Simulation summary

[r2SCAN meta-GGA] thortveitite-type lutetium pyrosilicate: electronic permittivity = 3.10, lowest optical vibration at Γ = 91 cm⁻¹, highest vibration at Γ, with the longitudinal shift = 1172 cm⁻¹
[DFT (PBE)] tetragonal Hf₂MgLiSb₂ (P4̄m2, #115): net moment = 0.00 μB/atom
[r2SCAN+rVV10] tetragonal In₅Nb₂ (P4/mbm, #127), non-spin-polarized: density = 8.43 g/cm³, cohesive energy = 3.97 eV/atom, states at Fermi level = 0.457 per eV per atom
[PBEsol with Hubbard-I f levels] orthorhombic FePuC₂ (Amm2, #38): calculated gap in the Hubbard-I limit, where it is zero or a 4f level sets it = 0.0 eV
[r2SCAN+rVV10] monoclinic DyNa₂Cl₅ (P2₁/c, #14) (remark: 4f levels left out): calculated least direct gap = 5.62 eV
[HSE06 hybrid DFT] monoclinic Sn₂P₂Se₆ (tin selenohypodiphosphate) (Pc, #7): calculated least direct gap = 2.15 eV; vs measured: band gap = 2.0 eV (77 K)
[PBEsol] HfO2: monoclinic HfO2 with 2 C and 1 N added, and 1 O removed, in charge state +1, structure 8991c7: energy from the start = -1.54 eV
[r2SCAN meta-GGA] rhombohedral Al₆C₃N₂ (R3̄m, #166): volume = 11.2 Å³/atom; vs measured: volume = 11.08 Å³/atom (diffraction)
[PET-MAD, on a structure that it relaxed and DFT didn't] tetragonal InPd₆Po₂ (P4mm, #99), (001)-oriented surface: adsorption energy of C by a learned potential, which relaxed the structure = 2.99 eV, adsorption energy of CO by a learned potential, which relaxed the structure = -0.95 eV, adsorption energy of C less that of CO by a learned potential, which relaxed the structure = 3.94 eV
[derived from HSE06, and from the study of doping limits (r2SCAN+rVV10, against HSE06's band edges)] rhombohedral Ca₂AsI (R3̄m, #166): span between the two doping limits = 2.35 eV
[DFT (PBE)] C15 Ru₂La, (110)-oriented surface: surface energy = 1.41 J/m2
[r2SCAN meta-GGA] tetragonal Ga₃Fe₆Mn₃Ge₂ (P4mm, #99): volume = 12.8 Å³/atom
[HSE06 hybrid DFT] rhombohedral TaON (tantalum oxynitride) (R3̄m, #166): calculated band gap = 3.27 eV; vs measured: TaON (P21/c): band gap = 2.4 eV (powder, diffuse reflectance)
[r2SCAN meta-GGA] YBi2O4Cl (P4/mmm): net moment = 0.00 μB/atom
[r2SCAN+rVV10] dolomite-type barium titanium borate (R3̄, #148): net moment = 0.00 μB/atom
[r2SCAN meta-GGA] monoclinic Pt₂Ra₂SiP (P2₁, #4): volume = 26.8 Å³/atom